Computed values

Calculations on AsBrCl₄ (F4̄3m) with rev-vdW-DF2 yield an atomic volume of 39.1 Å³/atom.
With r2SCAN meta-GGA, we obtain for niobium dioxide bromide (NbO₂Br) (Cmcm) an atomic volume of 20.0 Å³/atom.
Calculations on CaAl₂ (Imma) with r2SCAN meta-GGA yield an atomic volume of 22.6 Å³/atom. As measured, CaAl2 (Fd-3m) has a volume of 21.49 Å³/atom (diffraction).
Calculations on Ti₂NbN₃ (P3̄m1) with r2SCAN meta-GGA yield an atomic volume of 9.9 Å³/atom.
Calculations on Ti₃N₂H (Immm) with r2SCAN meta-GGA yield an atomic volume of 9.4 Å³/atom.
Calculations on Ta₆NbAl (Pmn2₁) with r2SCAN meta-GGA yield an atomic volume of 17.9 Å³/atom.
Calculations on merenskyite (palladium ditelluride) with DFT (PBEsol) yield an atomic volume of 23.9 Å³/atom. Experimentally, PdTe2 (P-3m1) has a volume of 23.90 Å³/atom (113 K, diffraction).
Calculations on Ba₂AuO₃ (C2/m) with r2SCAN meta-GGA yield an atomic volume of 18.8 Å³/atom.
Calculations on BaSnS₂ (P2₁/c) with r2SCAN+rVV10 yield an atomic volume of 28.8 Å³/atom. Experimentally, it has a volume of 28.57 Å³/atom (diffraction).
With r2SCAN meta-GGA, we obtain for cupric selenide (CuSe) (P6̄m2) an atomic volume of 19.9 Å³/atom. Experimentally, CuSe (P63/mmc) has a volume of 19.31 Å³/atom (diffraction).
With r2SCAN+rVV10, we obtain for Cu₂SnTe₃ (Imm2) an atomic volume of 28.2 Å³/atom.
With r2SCAN meta-GGA, we obtain for Li₅Pd₄Zn₂Ga₇ (P3̄m1) an atomic volume of 14.2 Å³/atom.
With r2SCAN meta-GGA, we obtain for NaCu₅V₂S₈ (I4̄m2) an atomic volume of 21.5 Å³/atom.
With DFT (PBEsol), we obtain for ScRu₂Al₂ (I4/mmm) an atomic volume of 14.7 Å³/atom.
Calculations on KLiPdAs₂ (Cmcm) with r2SCAN+rVV10 yield an atomic volume of 21.8 Å³/atom.
Calculations on CrSeI (F4̄3m) with r2SCAN+rVV10 yield an atomic volume of 26.9 Å³/atom.
Calculations on La₅Sn₃C (P6₃/mcm) with r2SCAN+rVV10 yield an atomic volume of 30.1 Å³/atom.
With r2SCAN meta-GGA, we obtain for scandium carbodiimide (Sc₂(CN₂)₃) (R3̄c) an atomic volume of 13.5 Å³/atom.
Calculations on CaMnSn (P4/nmm) with r2SCAN+rVV10 yield an atomic volume of 24.8 Å³/atom. In experiments on it, the volume is 25.16 Å³/atom (diffraction).
Calculations on CaC₆ (Cmcm) with r2SCAN meta-GGA yield an atomic volume of 11.4 Å³/atom.
Calculations on Ba3SrNb2O9 (P-3m1) with r2SCAN+rVV10 yield an atomic volume of 15.4 Å³/atom. Measurements on Ba3SrNb2O9 (P63/mmc) find a volume of 16.33 Å³/atom (diffraction).
With HSE06+D3, we obtain for AsSBr (Pna21) an atomic volume of 24.8 Å³/atom.
Calculations on KBa2NH2 (R-3m) with r2SCAN+rVV10 yield an atomic volume of 22.3 Å³/atom.
Calculations on SrZn₂Al₂ (I4/mmm) with r2SCAN+rVV10 yield an atomic volume of 20.1 Å³/atom.
Calculations on Na2Ca3I8 (R-3m) with r2SCAN meta-GGA yield an atomic volume of 41.9 Å³/atom.
Calculations on YNiN (P42/mmc) with r2SCAN meta-GGA yield an atomic volume of 14.3 Å³/atom.
Calculations on Zr₅Te₆ (Pm) with r2SCAN+D4 yield an atomic volume of 26.2 Å³/atom.
With r2SCAN+rVV10, we obtain for CuBO2 (R-3m) an atomic volume of 7.5 Å³/atom.
With r2SCAN+rVV10, we obtain for stannous selenide (SnSe) (Ama2) an atomic volume of 26.9 Å³/atom. As measured, SnSe (Fm-3m) has a volume of 27.27 Å³/atom (diffraction).
With r2SCAN meta-GGA, we obtain for zirconium silicon selenide (ZrSiSe) (P4/nmm) an atomic volume of 18.8 Å³/atom. In the lab, it shows a volume of 18.30 Å³/atom (diffraction).
Calculations on Ni2SbTe (P-6m2) with r2SCAN+rVV10 yield an atomic volume of 17.5 Å³/atom.
With r2SCAN+rVV10, we obtain for Bi₂PoTe₂ (R3̄m) an atomic volume of 35.8 Å³/atom.